{"compound": "CsZnI₃", "space_group": "Cmc2₁", "method": "DFT-HSE06", "computed Eg [eV]": 4.23}
{"compound": "Ag2InGaO4", "space_group": "R-3m", "system": "2 + 2 superlattice", "method": "DFT (LDA)", "computed Eg [eV]": 0.25}
{"compound": "Ti₆C", "space_group": "P3̄1m", "method": "DFT-HSE06", "computed Eg [eV]": 0.00}
{"compound": "ε-Cu₃Sn", "space_group": "Pmmn", "method": "TM", "computed Eg [eV]": 0.00, "measured": "Cu3Sn (Cmcm): band gap 0 eV (metallic, no gap)"}
{"compound": "V₅Cr", "space_group": "Cmmm", "method": "PBEsol+DMFT", "computed Eg [eV]": 0.00}
{"compound": "A15 V3Si", "space_group": "Pm-3n", "system": "-0.8% uniaxial strain along [111]", "method": "DFT-HSE06", "computed Eg [eV]": 0.00, "measured": "unstrained V3Si (Pm-3n): band gap 0 eV (a metal, no gap)"}
{"compound": "ZnHfO₃", "space_group": "R3̄", "method": "GW (G0W0 from r2SCAN)", "computed Eg [eV]": 5.84}
{"compound": "K4CuP2S8", "space_group": "P-1", "method": "DFT-HSE06", "computed Eg [eV]": 1.79}
{"compound": "Ru2AlNi", "space_group": "Pmm2", "method": "HSE12s+SOC", "computed Eg [eV]": 0.00}
{"compound": "AlIrF₆", "space_group": "R3̄", "method": "mBEEF", "computed Eg [eV]": 2.75}
{"compound": "MgLiVO₄", "space_group": "Cmcm", "system": "at 5 GPa", "method": "DFT-HSE06", "computed Eg [eV]": 5.00, "measured": "MgLiVO4 (Cmcm) at ambient pressure: band gap 3.43 eV (powder, UV-Vis diffuse reflectance)"}
{"compound": "Hf4AuSiC2", "space_group": "P-6m2", "method": "mBEEF", "computed Eg [eV]": 0.00}